First-principles data

[r2SCAN meta-GGA] Ti3WCo2 (P4/mmm): volume per atom = 14.2 Å³ per atom
[r2SCAN meta-GGA] Zr3Fe4Ge2Si2 (Immm, No. 71): volume per atom = 15.2 Å³ per atom
[r2SCAN+rVV10] C17H18O3 (Cc, No. 9): volume per atom = 8.6 Å³ per atom
[r2SCAN meta-GGA] PtZn2Ga (P63/mmc, No. 194): volume per atom = 15.6 Å³ per atom
[r2SCAN meta-GGA] Ti4CuAuN2 (P-6m2, No. 187): volume per atom = 12.9 Å³ per atom
[r2SCAN meta-GGA] TiFeCoAl (F-43m): volume per atom = 11.9 Å³ per atom
[r2SCAN meta-GGA] Ho6Ni2Ga (Immm, No. 71): volume per atom = 23.8 Å³ per atom
[r2SCAN meta-GGA] Er4Co3Ga16 (P4/mmm, No. 123): volume per atom = 16.8 Å³ per atom
[r2SCAN+rVV10] Cs2PdCl4 (P4/mmm, No. 123): volume per atom = 36.0 Å³ per atom [experiment: volume = 36.76 Å³/atom (diffraction)]
[r2SCAN meta-GGA] Li2Nd2Si3 (Cmcm, No. 63): volume per atom = 19.9 Å³ per atom
[r2SCAN meta-GGA] V2WIr5 (Pbam, No. 55): volume per atom = 14.1 Å³ per atom
[r2SCAN+rVV10] CaMnSi (P4/nmm, No. 129): volume per atom = 20.5 Å³ per atom [experiment: volume = 20.82 Å³/atom (diffraction)]
[r2SCAN meta-GGA] HfNb2 (I4/mmm, No. 139): volume per atom = 19.4 Å³ per atom
[r2SCAN meta-GGA] cubic Rb2KGaF6: volume per atom = 17.0 Å³ per atom
[r2SCAN meta-GGA] La5Zn2Si (I4/mcm, No. 140): volume per atom = 28.5 Å³ per atom
[r2SCAN meta-GGA] Hf3Rh2Si3 (Cmcm, No. 63): volume per atom = 16.1 Å³ per atom
[r2SCAN+U] Cu3GeCl2F6 (C2/m): volume per atom = 14.0 Å³ per atom
[r2SCAN meta-GGA] Ni3CuO (Pm-3m, No. 221): volume per atom = 10.5 Å³ per atom
[r2SCAN+rVV10] Am4O3Br4 (Pmm2, No. 25): volume per atom = 22.3 Å³ per atom
[r2SCAN meta-GGA] BaWO4 (Cmcm, No. 63): volume per atom = 14.2 Å³ per atom
[r2SCAN meta-GGA] NbCr2P (Cmcm, No. 63): volume per atom = 13.9 Å³ per atom
[r2SCAN meta-GGA] MgTiCoIr (F-43m): volume per atom = 14.0 Å³ per atom
[r2SCAN meta-GGA] Fe2Pd5Zn (Pbam, No. 55): volume per atom = 14.2 Å³ per atom
[r2SCAN meta-GGA] SrRhZn11 (C2/m, No. 12): volume per atom = 15.9 Å³ per atom
[r2SCAN meta-GGA] YPdCu (P-6m2, No. 187): volume per atom = 19.2 Å³ per atom
[r2SCAN+U] LiCo2TeO6 (P1, No. 1): volume per atom = 10.5 Å³ per atom
[r2SCAN meta-GGA] Ba2Pd12P7 (P-3): volume per atom = 16.7 Å³ per atom
[r2SCAN meta-GGA] Ba4GaSn (P-1, No. 2): volume per atom = 45.2 Å³ per atom
[r2SCAN meta-GGA] LaPdZn4 (Pmma, No. 51): volume per atom = 18.8 Å³ per atom
[r2SCAN+rVV10] C10H16I2N4S2Zn (P-1, No. 2): volume per atom = 12.2 Å³ per atom
[r2SCAN meta-GGA] MgGa2Ge (P4/mmm): volume per atom = 18.1 Å³ per atom
[r2SCAN meta-GGA] Ni6Al2B (Fm-3m, No. 225): volume per atom = 10.6 Å³ per atom